## Pt1 Sc1 Zn1 (space group No. 63)
r2SCAN results
formation energy from the elements: -1.01 eV/atom

## Pd2AuTe6 (space group C2/m)
rev-vdW-DF2 results
formation energy from the elements: -0.24 eV/atom

## Ca1 N6 Ti4 (space group No. 63)
HSE06 results
formation energy from the elements: -1.55 eV/atom

## O5 Rb2 Ti2 (space group No. 12)
HSE06 results
formation energy from the elements: -2.77 eV/atom

## (H3O)2TiF6 (space group P321)
r²SCAN+rVV10 results
formation energy from the elements: -2.13 eV/atom

## In3 O6 V1 (space group No. 206)
r²SCAN+U results
formation energy from the elements: -2.05 eV/atom

## Ti3O2 (space group R-3c)
r2SCAN results
formation energy from the elements: -2.26 eV/atom

## Zr5Sb3S (space group P63/mcm)
r2SCAN results
formation energy from the elements: -1.06 eV/atom

## Zn2GeSiN4 (space group P21)
r2SCAN results
formation energy from the elements: -0.64 eV/atom

## Cu1 Ga1 Hf1 (space group No. 194)
r²SCAN+rVV10 results
formation energy from the elements: -0.43 eV/atom

## ordered Mg<sub>0.5</sub>Cd<sub>0.5</sub>Br<sub>2</sub> (space group No. 166)
r²SCAN+rVV10 results
formation energy from the elements: -1.37 eV/atom

## Ge3 Y1 (space group No. 63)
r²SCAN+rVV10 results
formation energy from the elements: -0.51 eV/atom

## ordered AlSb<sub>0.5</sub>P<sub>0.5</sub> (space group No. 115)
HSEsol results
formation energy from the elements: -0.41 eV/atom

## Co2FeAl (space group Fm-3m)
r2SCAN results
formation energy from the elements: -0.39 eV/atom
expt.: Co2FeAl (alloy, Pm-3m): formation enthalpy = -90 kJ/mol (298 K, high-temperature direct synthesis calorimetry)

## ordered In<sub>1.75</sub>Ga<sub>0.25</sub>O<sub>3</sub> (space group No. 15)
HSE06 results
formation energy from the elements: -1.65 eV/atom

## Rb2HgAsBr6 (space group Fm-3m)
r²SCAN+rVV10 results
formation energy from the elements: -1.05 eV/atom

## K2CuTaSe4 (space group Fddd)
r2SCAN results
formation energy from the elements: -1.11 eV/atom

## langasite-type La<sub>3</sub>Zn<sub>3</sub>Ge<sub>2</sub>SbO<sub>14</sub>
HSE06 results
formation energy from the elements: -2.31 eV/atom

## Ni1 P1 V1 (space group No. 62)
r2SCAN results
formation energy from the elements: -0.83 eV/atom

## C2 Ce1 Ru1 (space group No. 38)
r2SCAN results
formation energy from the elements: -0.26 eV/atom

## Ba4Zr3O10 (space group I4/mmm)
HSE06 results
formation energy from the elements: -3.33 eV/atom

## zircon-type NbBO<sub>4</sub>
HSE06 results
formation energy from the elements: -2.67 eV/atom

## Zr4SiC3 (space group P63/mmc)
r2SCAN results
formation energy from the elements: -0.94 eV/atom

## orthorhombic BiTaO<sub>4</sub>
r²SCANh results
formation energy from the elements: -2.42 eV/atom